RbZnP (P63/mmc)
functional: M06-2X
calculated widest gap near the Fermi level: 3.028 eV
calculated gap between filled and empty levels: 3.028 eV

B4P3As (P3m1), neutral antisite phosphorus on the boron sublattice (site 1 of 4), 32-atom cell
functional: r2SCAN meta-GGA
mean outward shift of the defect site's first shell of neighbours: 0.212 Å
largest shift of a host atom: 0.244 Å

CaY3Al8 (R3m), substitutional nickel impurity at the aluminum site (site 3 of 4), 1 in 32
functional: GGA-PBEsol
substitution energy: 0.01 eV

ordered Ga0.75Al0.25Sb (I222)
functional: AM05
density of states within about 0.4 eV of the Fermi level: 0.378 states/eV per atom

Sn4Ge6S2Te7Se (Pm)
functional: GGA-PBEsol
density: 6.194 g/cm³
mean distance to the nearest neighbour: 2.817 Å
lattice constant a: 7.233 Å
lattice constant b: 4.167 Å
lattice constant c: 17.46 Å
β of the conventional cell: 97.47 °

Fe2NiGa (P4/mmm), neutral antisite gallium on the iron sublattice, 32-atom cell, from the pure elements
functional: GGA-PBEsol
formation energy: -0.23 eV

Ti2SiAsTe2 (P-4m2), sheet, 3 layers
functional: r2SCAN-L
remark: doubtful
work function: 4.72 eV

Ni4Ag3 (I4/mmm)
functional: GGA-PBEsol
volume: 13.1 Å³ per atom

Pd3Cu7 (100) surface (C2/m), 19.3 Å film
functional: r2SCAN+SOC
remark: doubtful: it includes the strain energy of another functional's geometry
surface energy: 1.79 J/m²

MgLaPt (P4/nmm)
functional: r2SCAN meta-GGA
volume: 23.6 Å³ per atom

Hf5NbN6 (R32), substitutional titanium impurity at the hafnium site (site 2 of 2), 1 in 20
functional: PBEsol+DMFT
largest lasting moment of a d shell in the paramagnet: 0.086 μB
largest instantaneous moment of a d shell: 1.592 μB

K2ZnTe2 (C2/c), neutral Te vacancy, 30-atom cell
functional: r2SCAN meta-GGA
calculated widest gap near the Fermi level: 1.704 eV
calculated gap between filled and empty levels: 1.704 eV
lab value: undoped K2ZnTe2 (Ibam): band gap = 3.0 eV (powder, optical)

ordered Cd0.8Zn0.2S (R3m)
functional: Stillinger-Weber (force field)
remark: without LO-TO splitting
highest zone-center phonon: 441 cm⁻¹

AgCu4Bi (F-43m), substitutional palladium impurity at the copper site, 1 in 16
functional: HSE06 hybrid DFT
density of states within about 0.4 eV of the Fermi level: 0.216 states/eV per atom

Cd3ZnS3Te (P3m1), neutral Te-on-S antisite (next to 4 Cd), 32-atom cell, from the pure elements
functional: mBEEF
remark: doubtful: it includes the strain energy of another functional's geometry
formation energy: 0.78 eV

Rh3Cu (11-20) surface (R-3m), 5.3 Å film
functional: GGA-PBEsol
work function: 4.78 eV